With DFT (PBEsol), we obtain for the (11-20) surface of AlB2-type NbB2 (space group P6/mmm) (10.8 Å film) (remark: doubtful) a density of states within about 0.2 eV of the Fermi level of 0.328 states/eV per atom.

Calculations on a neutral F interstitial (F(i)) in N7Sc4Y3 (space group C2/m, #12) (42-atom cell, from the pure elements) with r2SCAN+rVV10 yield a defect formation energy of -0.69 eV.

Calculations on AlCu(10-10) surface (space group R-3m, #166) (7.1 Å film) with AM05 yield a work function of 4.13 eV.

With DFT (PBE), we obtain for Cl2CsK (space group P4/mmm, #123) a volume of 39.0 Å³ per atom.

Calculations on CSi3(100) surface (space group Pmn21, #31) (6.7 Å film) with PW91 (remark: doubtful: it includes the strain energy of another functional's geometry) yield a surface energy of 1.30 J/m².

With DFT-LDA, we obtain for a neutral Mg-on-Zn antisite (MgZn) (site 1 of 3) in Mg2O5Zn3 (space group R3m, #160) (30-atom cell) a computed widest gap near the Fermi level of 1.627 eV and a computed gap between filled and empty levels of 1.627 eV. Experimentally, Zn0.6Mg0.4O (alloy, wurtzite, P63mc) has an optical gap of 4.35 eV (film, 298 K, direct-gap plot, excitonic edge, barrier layer, optical transmittance).

Calculations on a neutral H interstitial (H(i)) in Al6TiW (space group C2/m, #12) (24-atom cell, from the pure elements) with r2SCAN meta-GGA (remark: doubtful: it includes the strain energy of another functional's geometry) yield a defect formation energy of 0.64 eV.

With HSE06 hybrid DFT, we obtain for a free-standing 2D crystal of GaInSe2 (space group R3m, #160) (1 layer) a computed smallest direct gap of 2.572 eV.

With DFT (PBE), we obtain for a neutral Ge-on-Sn antisite (GeSn) in CGe2Pb2Sn (space group P3m1, #156) (24-atom cell) a density of states within about 0.4 eV of the Fermi level of 0.244 states/eV per atom.

Calculations on AlAsPTl(11-20) surface (space group P3m1, #156) (6.2 Å film) with optB86b-vdW yield a computed smallest direct gap of 0.880 eV.

With DFT (PBE), we obtain for the (100) surface of NbWO4 (space group I-4m2) (8.0 Å film) a surface energy of 1.22 J/m².

With r2SCAN meta-GGA, we obtain for Cu2PdZr (space group P4/mmm, #123) a density of states within about 0.4 eV of the Fermi level of 0.743 states/eV per atom.

With EAM (force field), we obtain for L10 AuCu (space group P4/mmm) (remark: doubtful: it relaxed to a cell whose proportions differ from the given one's by over 8%) a volume of 14.1 Å³ per atom. As measured, AuCu (P4/mmm) has a volume of 14.39 Å³/atom (diffraction).

With optB88-vdW, we obtain for AlCrMnSb (space group P21, #4) (remark: doubtful: it includes the strain energy of another functional's geometry) an energy of formation of 0.22 eV per atom.

Calculations on Cl2NiO2Sn (space group Pmm2, #25) with rev-vdW-DF2 yield a lattice constant a of 3.387 Å, a lattice constant b of 4.021 Å and a lattice constant c of 7.597 Å.

Calculations on fcc scandium dihydride with r2SCAN meta-GGA yield a lattice constant a of 4.771 Å, a density of 2.873 g/cm³, a mean distance to the nearest neighbour of 2.066 Å and a shortest distance between two atoms of 2.066 Å. Measurements on it find a = 4.783 Å (298 K, X-ray powder diffraction) and a density of 2.851 g/cm³ (CaF2 type, 298 K).

With HSE06@PBE, we obtain for zinc blende gallium arsenide(110) surface (space group F-43m, #216) (10.2 Å film) an electron affinity of 3.88 eV. Measurements on it find an electron affinity of 4.07 eV (single crystal, (110) face, photoelectric threshold minus gap).

Calculations on MgCd2Se2S (space group P21) with GLLB-SC yield a hole mass (harmonic mean over directions) of 0.497 m_e.

Calculations on a neutral Si vacancy (site 3 of 3) in W3MoSi8 (space group Immm) (36-atom cell, from the pure elements) with TPSS (remark: doubtful: it includes the strain energy of another functional's geometry) yield a defect formation energy of 3.13 eV.

Calculations on CeFeSi (space group P4/nmm, #129) with DFT (PBE) yield a largest spin moment on one atom of 0.316 μB.

Calculations on a neutral Bi-on-Au antisite in Au2Bi (space group Fd-3m) (24-atom cell) with WC (remark: doubtful) yield a density of states within about 0.4 eV of the Fermi level of 0.367 states/eV per atom.

With DFT-LDA, we obtain for a free-standing 2D crystal of 2H-tantalum disulfide (1 layer) a density of states within about 0.2 eV of the Fermi level of 0.728 states/eV per atom.

With HSE06@PBE, we obtain for AlBP2 (space group P3m1) a computed smallest direct gap of 2.096 eV.

With DFT (PBEsol), we obtain for Te substituting for As in Al2AsSb (space group P-4m2) (1 in 8) a substitution energy of 0.89 eV.